Computed values

We ran DFT (LDA) on chalcopyrite CuGaS2 [I-42d] (remark: without LO-TO splitting) and found that its highest optical phonon frequency at Γ is 369 cm^-1. Measurements on it find a highest zone-centre phonon of 372 cm⁻¹ (chalcopyrite, Raman spectroscopy).
When Ba1 Ca2 O1 Sb2 Sr1 [I4mm] is calculated with vdW-DF3-opt2 (remark: without LO-TO splitting), the highest optical phonon frequency at Γ is 294 cm^-1.